PBEsol gives the tin selenide SnSe in I4/mmm a cell volume per atom of 27.8 Å^3/atom. In the lab, SnSe (Fm-3m) shows a volume of 27.27 Å³/atom (diffraction). PBEsol+DMFT predicts that Ta₂Cr₃C₂N₃ in P3m1 (-2.25% (0001) biaxial strain) has a largest persistent d-electron local moment in the paramagnet of 0.246 Bohr magnetons, a largest instantaneous d-shell magnetic moment of 1.890 Bohr magnetons and a quasiparticle mass enhancement factor m*/m_b of 1.246. SCAN gives intermetallic MoCr₄Al in F4̄3m (uniaxial strain ε = +1.5% along [110]) an electronic DOS in a window of about ±0.2 eV centered on the Fermi energy of 0.545 states/eV per atom. PBEsol gives the tin mercury sulfide SnHg₃S₄ in P4̄3m a polycrystalline Poisson's ratio ν (Hill average) of 0.469, a v_L (polycrystal) of 2.986 km s⁻¹ and a θ_D from elastic constants of 80.91 K.